1. MnPt3O6 [Cmmm]: r2SCAN+U bulk modulus 217 GPa
2. Cu3Ru4O12 [Im-3]: DFT-r2SCAN bulk modulus 241 GPa
3. C15 ZrFe2 [Fd-3m]: DFT-r2SCAN bulk modulus 134 GPa; vs observed: bulk modulus = 148.2 GPa (C15, 0.9% porosity, ultrasonic velocities)
4. Tb2RhAl3 [R-3m]: DFT-r2SCAN bulk modulus 103 GPa
5. RbRuF6 [R-3m]: DFT-r2SCAN bulk modulus 19 GPa
6. NiAsO3 [P2_1/c]: r2SCAN+U bulk modulus 74 GPa
7. Sr2CdBr6 [P-3]: r2SCAN+rVV10 bulk modulus 36 GPa
8. CrVO4 [C2/m]: r2SCAN+U bulk modulus 157 GPa; vs observed: CrVO4 (orthorhombic CrVO4-type (phase III), Cmcm): bulk modulus = 63 GPa (300 K, high-pressure powder XRD)
9. Rb2Sn2S3 [I2_13]: r2SCAN+rVV10 bulk modulus 15 GPa
10. Cd4TeSeS2 [I-42m]: r2SCAN+rVV10 bulk modulus 55 GPa
11. Sr8AgN4 [R-3m]: r2SCAN+rVV10 bulk modulus 32 GPa
12. Sr3Ga2P4 [C2/c]: r2SCAN+rVV10 bulk modulus 56 GPa
13. ZrSnO3 [R3m]: DFT-r2SCAN bulk modulus 118 GPa
14. HfMn6Sn6 [P6/mmm]: DFT-r2SCAN bulk modulus 66 GPa
15. Ag4TeS5 [P-1]: r2SCAN+rVV10 bulk modulus 33 GPa
16. Dy2Fe15Co2C [C2/m]: DFT-r2SCAN bulk modulus 141 GPa
17. Ti2Ge3 [Cmce]: DFT-r2SCAN bulk modulus 117 GPa
18. LaRhCu [Imma]: DFT-r2SCAN bulk modulus 110 GPa
19. Hf3Rh [I-42m]: DFT-r2SCAN bulk modulus 136 GPa
20. CaTbPt6 [P4/mmm]: DFT-r2SCAN bulk modulus 173 GPa
21. Cr3Ta8O24 [Pmm2]: r2SCAN+U bulk modulus 192 GPa
22. V2NiGa [Immm]: DFT-r2SCAN bulk modulus 153 GPa
23. tetragonal CdP2: r2SCAN+rVV10 bulk modulus 65 GPa
24. ZrPt2Cu [Pmmn]: DFT-r2SCAN bulk modulus 202 GPa